First-principles data

La4Rh4AgAu (space group C2/m) by DFT-r2SCAN → volume 23.4 Å3/atom
SrAu2SiSSe3 (space group P1) by MACE-MPA-0 (machine-learned potential) → volume 27.5 Å3/atom
TaWRu4Ag2 (space group C2/m) by DFT-r2SCAN → volume 14.9 Å3/atom
AlB2-type TiB2 (space group P6/mmm), uniaxially strained by -2.25% along [11-20] by DFT-HSE06 → volume 8.3 Å3/atom; vs experiment: unstrained TiB2 (P6/mmm): volume = 8.55 Å³/atom (diffraction)
Pt10RhIr (space group C2/m) by DFT-r2SCAN → volume 15.1 Å3/atom
ZnSc2Zr3 (space group P4/mmm) by DFT (LDA) → volume 20.3 Å3/atom
ordered Hg0.25Zn0.25Cd0.5Te (space group Pmm2) by PET-OMAD-S (machine-learned potential) → volume 32.7 Å3/atom
MgZnO2 (space group I41/amd) by DFT (LDA) → volume 9.3 Å3/atom
AgCdSbO4 (space group I-4) by DFT-r2SCAN (remark: doubtful: two programs disagree under PBEsol) → volume 17.8 Å3/atom
HfSrN2 (space group P4/nmm) by r2SCAN+SOC → volume 16.6 Å3/atom
NaMg4Sb3 (space group P4/mmm), at 2 GPa by MACE-MPA-0 (machine-learned potential) → volume 28.1 Å3/atom
ordered Al0.25In0.75OF (space group P3m1) by DFT-PBEsol → volume 14.3 Å3/atom
ordered TiPtGe0.75Si0.25 (space group Pmm2) by DFT-PBEsol → volume 17.1 Å3/atom
L12 SnPt3, (001)-plane biaxial strain: +2% by rev-vdW-DF2 → volume 17.1 Å3/atom; vs experiment: unstrained SnPt3 (Pm-3m): volume = 16.00 Å³/atom (diffraction)
ordered Zr4Zn0.5Cd0.5Ga (space group P422) by DFT-PBEsol → volume 20.1 Å3/atom
ordered Cd0.2Mg0.4Zn0.4Se (space group R3m) by DFT-r2SCAN → volume 25.3 Å3/atom